Simulation summary

compound; symmetry; system; theory; remark; result; expt.
Ni; Im-3m, no. 229; -; PBE; -; net magnetic moment μ 0.59 μB per atom; Ni (bcc, Im-3m): saturation moment per atom 0.52 μB (film, grown on GaAs(100), thickness up to 3.5 nm)
GeO4Zr; I-4m2, no. 119; +1.5% (110) biaxial strain; rigid-ion Morse (force field); doubtful: it relaxed to a cell whose proportions differ from the given one's by over 8%; V/N 12.5 A^3/atom; unstrained GeO4Zr (I41/a): volume 10.41 Å³/atom (diffraction)
NiSiV; F-43m, no. 216; -; HSEsol; -; max. atomic spin moment m_s 1.056 Bohr magnetons; -
NaLaScNbO6; C2/m; +2% uniaxial strain along [100]; PBEsol; doubtful; effective mass of electrons 0.83 m₀; -